r2SCAN predicts that BaSe3 [P-42_1m] (under biaxial strain of +0.75% in the (001) plane) has a volume per atom of 29.2 Å³ per atom. Experiment gives unstrained BaSe3 (P-421m) a volume of 28.15 Å³/atom (diffraction). PBEsol gives NaTl-type LiCd a volume per atom of 18.1 Å³ per atom. PET-OMat-S (machine-learned potential) gives Co3Cu3Sb2 [P4mm] a volume per atom of 13.6 Å³ per atom. PBE+D3(BJ) predicts that Ga2PSb [P-4m2] has a volume per atom of 24.5 Å³ per atom.